{"compound": "rutile germania", "system": "+3% shear strain between [001] and [110]", "lab value": "unstrained GeO2 (rutile-type, P42/mnm): highest zone-centre phonon 873 cm⁻¹ (300 K, micro-Raman spectroscopy)", "method": "HSE12s", "remark": "without LO-TO splitting", "highest phonon wavenumber at q = 0 (without LO–TO splitting) [cm⁻¹]": 900}
{"compound": "MgZnSi₂SbP₃", "space_group": "P1, No. 1", "method": "HISS", "computed band gap E_g [eV]": 1.88}
{"compound": "GaAl₄P₄N", "space_group": "P1, No. 1", "method": "DFT (r2SCAN)", "average ε_∞": 7.700, "zero-frequency electronic refractive index (directional average)": 2.775}
{"compound": "SrLiBi", "space_group": "P63/mmc", "method": "SCAN", "electron band mass [mₑ]": 0.34}
{"compound": "Mn₂C", "space_group": "I4/mcm, No. 140", "method": "DFT (r2SCAN)", "electronic density of states near the Fermi level (within about 0.2 eV) [states/eV per atom]": 0.578, "near-E_F spin polarization [%]": 17.83, "largest local magnetic moment (spin contribution) [μB]": 2.649}
{"compound": "ordered Cd₀.₆Zn₀.₄Te", "space_group": "Imm2, No. 44", "method": "hybrid DFT (HSE06)", "electron band mass [mₑ]": 0.10}
{"compound": "Zr₃Ru₂NiGa₃", "space_group": "P-62m, No. 189", "method": "DFT (PBEsol)", "B_0 [GPa]": 165}
{"compound": "In₂SbSe", "space_group": "P4/mmm, No. 123", "method": "PET-OMAD-S (machine-learned potential)", "polycrystalline shear modulus in the Voigt-Reuss-Hill approximation [GPa]": 25.06, "VRH Young's modulus [GPa]": 65.26, "elastic constant C11 [GPa]": 84.10, "elastic constant C12 [GPa]": 56.06, "elastic constant C13 [GPa]": 23.27, "elastic constant C33 [GPa]": 120.8}
{"compound": "CsGeFBr₂", "space_group": "P2₁/m, No. 11", "method": "PET-MAD-S 1.6+D3(BJ) (machine-learned potential)", "volume [Å³/atom]": 29.1}
{"compound": "RhPt₂Al₂", "space_group": "P-3m1, No. 164", "method": "hybrid DFT (HSE06)", "computed band gap E_g [eV]": 0.00}
{"compound": "Al₇As₂Sb₅", "space_group": "R3m, No. 160", "method": "DFT (r2SCAN)", "lowest zone-center optical phonon frequency (negative if imaginary) [cm⁻¹]": 33.33}
{"compound": "HfZrInN", "space_group": "P-3m1", "method": "MACE-MPA-0 (machine-learned potential)", "lowest zone-center optical phonon frequency (negative if imaginary) [cm⁻¹]": 49.90}
{"compound": "BaTiP₂O₈", "space_group": "P-3m1, No. 164", "method": "SOGGA11", "ΔE_f [eV per atom]": -2.52}
{"compound": "Sn₂PtSe₃S₃", "space_group": "P1, No. 1", "method": "r²SCAN+rVV10", "average distance between S and its 3 nearest neighbours [Å]": 2.519}
{"compound": "Ga6PSb5", "space_group": "Pmm2", "method": "DFT (PBEsol)", "remark": "without LO-TO splitting", "highest phonon wavenumber at q = 0 (without LO–TO splitting) [cm⁻¹]": 333}
{"compound": "C2SiGe3", "space_group": "Imm2", "method": "hybrid DFT (HSE06)", "volume [Å³/atom]": 15.3}